Simulation summary

Calculations on Pb_Sn in AuSnAs (P3m1) (1 in 9) with r²SCAN yield a unit cell dimension a of 3.959 Å, a unit-cell parameter c of 4.846 Å, a mean dopant–neighbour distance over the 6 closest atoms of 2.912 Å and a relative change in mean atomic volume of 0.965 %. With HSE, we obtain for Sn_Al (site 1 of 3) in In5Al3As8 (R3m) (1 in 9) (remark: doubtful) a cell spin magnetic moment of 0.500 μB and a maximum local spin moment of 0.085 μB. Calculations on Sc3Rh2PdGa3 (P-62m) with PET-OMat-S (machine-learned potential) yield a V/N of 17.2 A^3/atom. With PET-OMAD-S (machine-learned potential), we obtain for W substituting for Bi (site 2 of 2) in monoclinic BaBiO3 (C2/m) (1 in 6) a substitution energy E_sub of -5.32 eV. With DFT-LDA, we obtain for a film, in (001) orientation, of La4GeSb (about 9 Å thick (on the ordered crystal's own axes), with P for the outermost Sb) (remark: doubtful) a density of states N(E) averaged over approximately E_F ± 0.2 eV of 1.542 states/eV per atom. Calculations on the (100) surface of Pt2Cu (Cmcm) (3.8 Å film) with r²SCAN yield a surface energy σ of 2.00 J m⁻². Calculations on H_O (6-fold site) in CsNaTiO3 (Cmcm) (1 in 18) with HSE yield a unit cell dimension a of 6.005 Å, a unit-cell edge length b of 11.42 Å, a unit-cell parameter c of 5.635 Å, a mean nearest-neighbor distance d_NN of the dopant site of 1.866 Å and a relative change in mean atomic volume of 0.790 %. With HSE, we obtain for Zn substituting for In (site 1 of 3) in Cu4In3AlSe8 (P1) (1 in 6) a computed width of the largest electronic gap close to E_F of 1.195 eV and a computed energy gap between occupied and unoccupied states of 0.000 eV. In the lab, CuIn0.75Al0.25Se2 (alloy, I-42d) shows a band gap of 1.25 eV (film, long-wavelength edge of solar-cell quantum efficiency). With PET-OMat-S (machine-learned potential), we obtain for NiPd3Cu8Si4 (Immm) a V/N of 12.5 A^3/atom. Calculations on V_Fe⁰ in FeIr4Al3 (P4/mmm) (32-atom cell) with PBEsol+DMFT yield a max. long-lived d moment (PM state) of 2.935 μB and a largest instantaneous d-shell magnetic moment of 3.072 μB. Calculations on MoMnFeGa (F-43m) with HISS (remark: doubtful) yield a computed direct band gap of 0.886 eV. With DFT-LDA, we obtain for Au_Y⁰ in Ca2YAu3 (Cmmm) (24-atom cell, from the pure elements) (remark: doubtful: it includes the strain energy of another functional's geometry) a formation enthalpy of 0.72 eV. With r²SCAN, we obtain for V_Sr⁰ in SrRhGeSi2 (I4mm) (25-atom cell, from the pure elements) a formation enthalpy of 3.76 eV. Calculations on the (111) face of Rh3Sn (Pm-3m) (6.8 Å film) with SCAN+rVV10 yield a density of states N(E) averaged over approximately E_F ± 0.2 eV of 0.756 states/eV per atom. Calculations on Sr_La in LaY3O6 (R3) (1 in 4) with r²SCAN+D3(BJ) yield a cell spin magnetic moment of 1 μB and a maximum local spin moment of 0.082 μB. Calculations on Si_P in BaNbP2O8 (P-3m1) (1 in 6) with OFR2 yield a density of states N(E) averaged over approximately E_F ± 0.4 eV of 0.336 states/eV per atom. With MS-PBEl, we obtain for Mo_Se⁰ (next to 2 Mo and 1 Pt) in a sheet of PtVMoSe6 (27-atom cell) (remark: doubtful) a vacuum work function of 5.16 eV. With PET-OMAD-S (machine-learned potential), we obtain for Pt2Pd8Bi (C2/m) a formation energy per atom of -0.12 eV atom⁻¹. With r²SCAN, we obtain for MnPt4CoNi3 (Imm2) a magnetic moment of 1.00 μB per atom. With DFT-LDA, we obtain for the (100) face of Ru3CoAl4 (I4/mmm) (10.4 Å film) a density of states N(E) averaged over approximately E_F ± 0.2 eV of 0.916 states/eV per atom. Calculations on the (110) face of Ta4VMo (P4/mmm) (9.0 Å film) with HSE yield a computed VBM–CBM gap of 0.00 eV. With PET-OMAD-S (machine-learned potential), we obtain for RbLiCdSe2 (I-4m2) a V/N of 26.1 A^3/atom. With r²SCAN, we obtain for Ca5Cu2Cd (Fmmm) a density of states N(E) averaged over approximately E_F ± 0.4 eV of 0.654 states/eV per atom. Calculations on the (110) face of TaNbNi (Fmmm) (6.3 Å film) with GGA-PBEsol yield a vacuum work function of 4.31 eV. Calculations on Sr2CuGe2 (C2/m) with PET-OMat-S (machine-learned potential) yield a V/N of 25.9 A^3/atom. Calculations on Hf substituting for Ti in Ti2NbSn (P4/mmm) (1 in 16) with OFR2 (remark: doubtful: it includes the strain energy of another functional's geometry) yield a substitution energy E_sub of 0.23 eV. Calculations on MnFe2Ni (P4mm) with r²SCAN yield a density of states N(E) averaged over approximately E_F ± 0.4 eV of 0.784 states/eV per atom, a spin polarisation of the electronic states near the Fermi level of -12.63 % and a maximum local spin moment of 3.027 μB. Calculations on the (10-10) face of Ti2ZnN MAX phase (10.3 Å film) with GGA-PBEsol yield a vacuum work function of 4.01 eV. Calculations on Li_Pd (13-fold site) in Pd3Ge (I4/mcm) (1 in 24) with r²SCAN+D3(BJ)-ATM (remark: doubtful: it includes the strain energy of another functional's geometry) yield a substitution energy E_sub of -0.38 eV. Calculations on ZrTaCoNi3 (R3m) with r²SCAN yield a computed VBM–CBM gap of 0.00 eV. With r²SCAN, we obtain for the (010) face of Li2TeS3 (P21/c) (17.0 Å film) (remark: doubtful: it includes the strain energy of another functional's geometry) a surface energy σ of 0.42 J m⁻². With GGA-PBEsol, we obtain for the (11-20) face of Nb2GaC MAX phase (P63/mmc) (4.7 Å film) a density of states N(E) averaged over approximately E_F ± 0.2 eV of 0.488 states/eV per atom.